Calculated properties

| formula | symmetry | system | method | remark | result | measured |
|---|---|---|---|---|---|---|
| trigonal CrHf2N3 | P-3m1, #164 | Zr atom occupying a Hf lattice site, Zr doping level: 25% | GGA-PBE | - | a-axis lattice constant 3.172 angstrom; lattice constant c 7.426 angstrom; average nearest-neighbor distance at the 6-coordinate dopant site 2.283 angstrom; ΔV/V (per-atom volumes) 0.619 % | - |
| monoclinic CdMgCa2Si4O12 | C2, #5 | - | GGA-PBEsol | doubtful: it includes the strain energy of another functional's geometry | energy of mixing ΔE_mix (reference states: CaMgSi2O6 and CaCdSi2O6, both in space group C2/c) 5.036 meV per atom | - |
| hexagonal TiSiC2 | P6_3mc, #186 | (11-20) surface, 8.1 Å slab | GGA-PBEsol | - | average nearest-neighbor distance 1.879 angstrom; vertical distance between the film's topmost and bottommost nuclei 6.687 angstrom; minimum nearest-neighbour distance 1.796 angstrom | - |
| monoclinic NiRuSi2 | P2_1, #4 | (001) surface, 4.6 Å slab | GGA-PBEsol | - | average nearest-neighbor distance 2.357 angstrom; vertical distance between the film's topmost and bottommost nuclei 2.959 angstrom; minimum nearest-neighbour distance 2.319 angstrom | - |
| face-centered cubic Sc | - | - | LDA | - | average DOS within approximately ±0.4 eV of the Fermi level 1.679 states/eV per atom; polycrystalline shear modulus in the Voigt-Reuss-Hill approximation 27.18 GPa; Young's modulus (Voigt–Reuss–Hill average) 70.68 GPa; elastic constant C11 80.32 GPa; elastic constant C12 48.23 GPa; elastic constant C44 38.69 GPa | Sc (P63/mmc): shear modulus 29.4 GPa (298 K); Sc (α, hcp, P63/mmc): Young's modulus 75.2 GPa (300 K) |
| monoclinic HfLa2BaO6 | P2_1/c, #14 | - | SevenNet-l3i5+D3(BJ) (machine-learned potential) | - | atomic volume 16.4 Å³/atom | - |
| rhombohedral AlInO3 | R3c, #161 | - | GGA-PBE | - | a-axis lattice constant 5.199 angstrom; lattice constant c 13.54 angstrom; crystallographic density D_x 5.966 g cm⁻³; average nearest-neighbor distance 1.954 angstrom; minimum nearest-neighbour distance 1.911 angstrom | - |
| Si2CGe | P3m1 | (11-20) surface, 8.7 Å film | PW91 | - | work function φ 4.38 eV | - |
| rock-salt BaS | Fm-3m | (110) surface, 6.8 Å film | r²SCAN | - | ionization potential 3.59 eV | BaS (cubic, Fm-3m): ionisation energy 4.9 eV (298 K, photoelectric threshold) |
| rhombohedral Al2CS | R3m, #160 | P atom occupying a C lattice site, substitution level 1/7 | GGA-PBE | doubtful: it includes the strain energy of another functional's geometry | ΔE_sub -0.71 eV | - |
| SnSiO4 | C2221 | - | GGA-PBEsol | - | conduction-band effective mass 0.53 m_e | - |
| cubic SnAgLi2 | Fm-3m, #225 | (110) surface, 4.5 Å slab | revPBE | doubtful: it includes the strain energy of another functional's geometry | surface energy σ 0.37 J/m² | - |
| orthorhombic Hg2SeTe | Pmc2_1, #26 | (110) surface, 7.7 Å slab | GGA-PBE | doubtful: it includes the strain energy of another functional's geometry | surface energy σ 0.13 J/m² | - |
| orthorhombic TiZrSi2 | Pmn2_1, #31 | neutral vacant Si site (next to 2 Si, 3 Ti and 4 Zr), supercell size: 32 atoms, reference: pure elements | PET-OMAD-S (machine-learned potential) | - | E_f 2.54 eV | - |
| fcc Co | - | - | GGA-PBE | - | a-axis lattice constant 3.521 angstrom | a = 3.561 Å (cubic) |
| rhombohedral NbTaLi2O6 | R-3, #148 | (11-20) surface, 10.3 Å slab | r2SCAN+D3(BJ)-ATM | - | ionization potential 7.34 eV | - |
| rhombohedral InNaF4 | R-3m, #166 | (11-20) surface, 7.8 Å slab | GGA-PBE | - | average nearest-neighbor distance 2.139 angstrom; vertical distance between the film's topmost and bottommost nuclei 6.214 angstrom; minimum nearest-neighbour distance 2.043 angstrom | - |
| monoclinic Ti3Zr2HfN6 | C2/m, #12 | - | r²SCAN | - | minimum nearest-neighbour distance 2.181 angstrom | - |
| orthorhombic HfN | Immm, #71 | - | PET-OMAD-S (machine-learned potential) | - | atomic volume 11.4 Å³/atom | HfN (Fm-3m): volume 11.53 Å³/atom (diffraction) |
| BN | P-6m2 | sheet, 2 layers | rev-vdW-DF2 | without LO-TO splitting | highest phonon wavenumber at q = 0 (without LO–TO splitting) 1344 cm-1 | - |
| 2H-SnS2 | P-3m1, #164 | isolated sheet, 1-layer | SevenNet-0 (machine-learned potential) | doubtful: it includes the strain energy of another functional's geometry | formation enthalpy -0.39 eV atom⁻¹ | - |
| monoclinic GaCa4LiAs4 | Cm, #8 | (010) surface, 4.2 Å slab | HSE06@PBE | - | computed lowest direct band-gap energy E_dir 1.706 eV | - |
| orthorhombic Pt3Cs2S4 | Fmmm, #69 | - | r²SCAN | - | hole conductivity effective mass (directional harmonic mean) 1.205 m_e | - |
| hexagonal WNb2Ta3C6 | P-62m, #189 | - | LDA | - | formation enthalpy -0.22 eV atom⁻¹ | - |
| Mo4SSe7 | Pm | Sb substituting for Se (site 5 of 7), 1 in 14 | rev-vdW-DF2 | - | ΔE_sub 1.89 eV | - |
| NiPdMn2 | I4/mmm | - | PET-OMat-S (machine-learned potential) | not the ground state | polycrystalline shear modulus in the Voigt-Reuss-Hill approximation 44.47 GPa; Young's modulus (Voigt–Reuss–Hill average) 120.2 GPa; highest Gamma-point phonon wavenumber of the calculated cell 227.7 cm-1; Voigt-Reuss-Hill Poisson ratio ν_VRH 0.351; longitudinal sound speed in the polycrystalline material 4.834 km s⁻¹; aggregate shear-wave velocity V_S 2.314 km s⁻¹ | - |
| monoclinic GeSi2N4 | Pm, #6 | - | r²SCAN | - | a-axis lattice constant 7.742 angstrom; b lattice parameter 2.963 angstrom; lattice constant c 7.754 angstrom; β angle of the conventional unit cell 119.8 ° | - |
| LuIn3 | Pm-3m | - | BLYP | - | average DOS within approximately ±0.2 eV of the Fermi level 0.406 states/eV per atom | - |
| trigonal MoNbTaP3 | P3m1, #156 | neutral P interstitial, +1% biaxial strain in the (0001) plane, 24-atom supercell | GGA-PBEsol | - | displacement d_max of the most displaced host atom 0.255 angstrom | - |
| fluorite-type Al2Cu | Fm-3m | Ge substituting for Al, 12.5% Ge | GGA-PBEsol | doubtful | average DOS within approximately ±0.4 eV of the Fermi level 0.298 states/eV per atom | - |
| tetragonal Ni4CoSi10 | I4/mmm, #139 | As atom occupying a Si lattice site (site 3 of 3), As doping level: 5% | GGA-PBE | - | average DOS within approximately ±0.4 eV of the Fermi level 0.279 states/eV per atom | - |
| thortveitite-type In2Ge2O7 | C2/m, #12 | - | HSE06@PBE | - | computed lowest direct band-gap energy E_dir 3.405 eV | band gap 4.43 eV |